Simulation summary

We ran r2SCAN meta-GGA on the (100) surface of RbLi2F3 [I4/mmm] (3.9 Å film) and found that its electron affinity is 0.60 eV.

We ran DFT (PBEsol) on CdInPS (11-20) [R3m] (4.1 Å thick layer) and found that its electron affinity is 3.70 eV.

We ran HSE06 hybrid DFT on a sheet of Ge4SSe3 [P21/m] (2 layers) and found that its electron affinity is 3.40 eV.

We ran HSE06 hybrid DFT on Rb<sub>5</sub>H<sub>3</sub>Cl<sub>2</sub> (100) [C2/m] (18.7 Å thick layer) and found that its electron affinity is 0.59 eV.

When a 2D sheet of ZrSe<sub>2</sub>Cl<sub>2</sub> [C2/m] (2 layers thick) is calculated with TASK, the electron affinity is 4.02 eV.

When Cs<sub>3</sub>IrH<sub>6</sub> (110) [Fm-3m] (6.3 Å thick layer) is calculated with HISS+SOC, the electron affinity is 1.01 eV.

We ran TPSS on a 2D sheet of GeSe [R-3m] (1 monolayer) (remark: doubtful) and found that its electron affinity is 3.30 eV. Experimentally, GeSe (Pnma) has an electron affinity of 4.27 eV (ionisation energy less the band gap).

We ran HISS+SOC on the (11-20) surface of CaGeSeO6 [P312] (7.3 Å film) and found that its electron affinity is 3.98 eV.

We ran HISS on CdSn<sub>4</sub>Se<sub>5</sub> (110) [I4/m] (13.2 Å thick layer) and found that its electron affinity is 3.58 eV.

When V<sub>S</sub> (q = 0) (site 2 of 4) in a sheet of ScPS<sub>4</sub> (supercell size: 36 atoms) is calculated with HSE06 hybrid DFT (remark: doubtful), the electron affinity is 4.17 eV.

We ran r2SCAN meta-GGA on a (11-20) slab of Sr<sub>2</sub>BiI (thickness ≈ 10 Å, indices referred to the ordered cell, P substituted for the outermost Bi) and found that its electron affinity is 1.90 eV.

We ran DFT (PBEsol) on ordered Cs<sub>0.25</sub>Rb<sub>0.75</sub>Au (11-20) [R-3m] (11.5 Å thick layer) and found that its electron affinity is 2.31 eV.

We ran HSEsol on V<sub>Hf</sub> (q = 0) (next to 3 S and 3 Se) in a sheet of ordered HfS<sub>1.5</sub>Se<sub>0.5</sub> (supercell size: 36 atoms) (remark: doubtful) and found that its electron affinity is 6.69 eV.

We ran r2SCAN+SOC on ordered Ga<sub>0.6</sub>Al<sub>0.4</sub>P<sub>0.6</sub>Sb<sub>0.4</sub> (11-20) [R3m] (8.1 Å thick layer) and found that its electron affinity is 4.05 eV.

When BaMgBiH (11-20) [P3m1] (12.0 Å thick layer) is calculated with DFT (PBEsol), the electron affinity is 3.11 eV.

We ran DFT (PBEsol) on the (11-20) surface of MgCd3SeTe3 [P3m1] (4.5 Å film) and found that its electron affinity is 3.39 eV.

We ran HSE06 hybrid DFT on Ag<sub>3</sub>AuSe<sub>2</sub> (10-10) [R32] (4.2 Å thick layer) and found that its electron affinity is 3.51 eV.

We ran r2SCAN+rVV10 on CsIO<sub>3</sub> (100) [Pmn2<sub>1</sub>] (13.1 Å thick layer) and found that its electron affinity is 2.36 eV.

We ran r2SCAN+rVV10 on the (11-20) surface of Pb4SnSeTe4 [R-3m] (4.5 Å film) and found that its electron affinity is 3.46 eV.

We ran DFT (PBEsol) on ordered Cd<sub>0.4</sub>Hg<sub>0.6</sub>Te (100) [Imm2] (6.9 Å thick layer) and found that its electron affinity is 3.97 eV.

We ran DFT (PBEsol) on CsRbTlSb (100) [Imm2] (6.9 Å thick layer) and found that its electron affinity is 2.16 eV.

When K<sub>2</sub>HgTe<sub>2</sub> (010) [C2/m] (7.0 Å thick layer) is calculated with HSE06 hybrid DFT, the electron affinity is 2.63 eV.

When Ga<sub>3</sub>B<sub>2</sub>NP<sub>4</sub> (11-20) [R3m] (6.9 Å thick layer) is calculated with HISS+SOC, the electron affinity is 4.05 eV.

We ran TASK on the (10-10) surface of KRhSe2 [P-3m1] (13.2 Å film) and found that its electron affinity is 2.52 eV.

We ran optPBE-vdW on FrPbBi (010) [Imm2] (7.2 Å thick layer) and found that its electron affinity is 2.84 eV.

When KLiTlSb (11-20) [R3m] (9.4 Å thick layer) is calculated with HSE12, the electron affinity is 2.68 eV.

When Ge<sub>5</sub>Si (001) [C2/m] (10.2 Å slab, dangling bonds saturated with H) is calculated with r2SCAN meta-GGA, the electron affinity is 3.35 eV.

When α-HoSF (100) (5.6 Å thick layer) is calculated with r2SCAN meta-GGA (remark: doubtful: the cell isn't fully relaxed), the electron affinity is 4.87 eV.

When the (110) surface of SrScAgSSe2 [Cmcm] (7.7 Å film) is calculated with r2SCAN meta-GGA, the electron affinity is 3.12 eV.

We ran PBEsol+D3 on Cd<sub>2</sub>HgS<sub>3</sub> (100) [Cmc2<sub>1</sub>] (12.4 Å thick layer) and found that its electron affinity is 4.52 eV.

We ran DFT (PBEsol) on KAuC<sub>2</sub> (110) [P4/mmm] (14.9 Å thick layer) and found that its electron affinity is 3.21 eV.

When Ni<sub>2</sub>PtF<sub>8</sub> (001) [C2/m] (8.3 Å thick layer) is calculated with LDA+U (remark: not the ground state), the electron affinity is 5.66 eV.